Simulation summary

Task: estimate the rigid-ion Morse (force field) result for Ba2GeO4 [I4/mmm] (+1% uniaxial strain along [001]).
Answer: energy relative to the unstrained cell 0.643 meV/atom and uniaxial stress, positive in tension 1.396 GPa

Task: estimate the DFT (PBEsol) result for Ca3AlGaAs4 [C2].
Answer: bulk modulus 52 GPa

Task: estimate the HSEsol+SOC result for Ag1 Ca2 Zn3 [R-3m, No. 166].
Answer: calculated band gap 0.0 eV

Task: estimate the r2SCAN-L result for Heusler MnCo2Si [Fm-3m, No. 225].
Answer: magnetic moment 1.2 μB/atom
Experiment gives it a saturation moment per atom of 1.25 μB (L2_1 Heusler).

Task: estimate the DFT (r2SCAN) result for Ga1 H4 Rb1 [F-43m, No. 216] ((111)-plane biaxial strain: +1%, cell clamped out of plane).
Answer: mean distance to the nearest neighbour 1.844 Å, shortest distance from Rb to its first shell of neighbours 3.152 Å and longest distance from Rb to its first shell of neighbours 3.169 Å

Task: estimate the WC result for Mg2Cd3Se3S2 [Cm].
Answer: hole mass (harmonic mean over directions) 0.351 m_e

Q: What does MN12-SX give for Al1 O4 P1 [I-4, No. 82]?
A: The calculated band gap is 7.2 eV.
Experiment gives Al1 O4 P1 (phase not stated) an optical gap of 8.1 eV.

Q: What does DFT (LDA) give for Br2 K1 Rb1 [Fm-3m, No. 225]?
A: The lowest optical phonon at the zone centre (negative if imaginary) is 92.21 cm⁻¹, the mean electronic relative permittivity is 3.156, the long-wavelength refractive index (mean over directions) is 1.776 and the birefringence (extraordinary less ordinary index) is 0.000.

Task: estimate the hybrid DFT (HSE06) result for Au3 Cr1 [Pm-3m, No. 221] (remark: without LO-TO splitting).
Answer: highest zone-center phonon 183 cm-1

Q: What does DFT (r2SCAN) give for Ba2 O5 Y2 [C2/m, No. 12] (-4.5% axial strain along [100] at fixed cross-section)?
A: The mean distance to the nearest neighbour is 2.317 Å, the shortest distance from Ba to its first shell of neighbours is 2.592 Å and the longest distance from Ba to its first shell of neighbours is 2.889 Å.

Task: estimate the DFT (r2SCAN) result for Ca1 O4 Sc2 [Fd-3m, No. 227].
Answer: static dielectric constant 16

Q: What does r2SCAN+SOC give for ZrTiRu [I4mm]?
A: The formation energy is -0.5 eV/atom.

Task: estimate the DFT (r2SCAN) result for Ag8Ga [I4/mmm].
Answer: density of states within about 0.2 eV of the Fermi level 0.270 states/eV per atom

Task: estimate the hybrid DFT (HSE06) result for tetragonal AgGaS2 ((110) plane strained biaxially by -1.5%) (remark: without LO-TO splitting).
Answer: highest zone-center phonon 371 cm-1
When unstrained AgGaS2 (I-42d) is measured, the highest zone-centre phonon is 368 cm⁻¹ (a transverse E mode).

Q: What does DFT (PBEsol) give for S1 Sc4 Se4 Te1 [C2/m, No. 12]?
A: The electron effective mass is 0.40 m_e.

Q: What does PET-OMAD-S (machine-learned potential) give for TaW2N3 [R32]?
A: The elastic constant C44 is 138.0 GPa, the Poisson's ratio (Hill average) is 0.305, the longitudinal speed of sound in a polycrystal is 5.935 km/s, the transverse speed of sound in a polycrystal is 3.143 km/s and the elastic Debye temperature is 480.9 K.

Q: What does r2SCAN+rVV10 give for S2 V1 [P63mc, No. 186]?
A: The lowest optical phonon at the zone centre (negative if imaginary) is 33.92 cm⁻¹.

Q: What does DFT (LDA) give for Cs2HgGeSe4 [I-42m] (-2.4% uniaxial strain along [110])?
A: The energy relative to the unstrained cell is 0.937 meV/atom and the uniaxial stress, positive in tension is -0.402 GPa.

Q: What does hybrid DFT (HSE06) give for HfZrSnTe6 [P3m1] (remark: doubtful: it includes the strain energy of another functional's geometry)?
A: The formation energy is -0.7 eV/atom.

Q: What does MACE-MPA-0 (machine-learned potential) give for C1 Ge6 Si1 [R3m, No. 160] (-0.5% uniaxial strain parallel to [0001]) (remark: without LO-TO splitting)?
A: The highest zone-center phonon is 540 cm-1.

Task: estimate the hybrid DFT (HSE06) result for Ga2 O3 [Pbcn, No. 60] (+1% uniaxial strain parallel to [001]).
Answer: lowest optical phonon at the zone centre (negative if imaginary) 137.4 cm⁻¹

Task: estimate the hybrid DFT (HSE06) result for As4 Be2 Si1 Sn1 [I-4, No. 82] ((110) plane strained biaxially by +1.6%).
Answer: lowest optical phonon at the zone centre (negative if imaginary) 102.4 cm⁻¹

Task: estimate the DD-PBE0 result for Ga1 In2 Na3 O6 [P-31m, No. 162] (-1% uniaxial strain parallel to [0001]).
Answer: calculated band gap 4.9 eV

Task: estimate the r2SCAN+D3(BJ) result for Cl6 K2 Rb1 Sc1 [R-3, No. 148].
Answer: static dielectric constant 6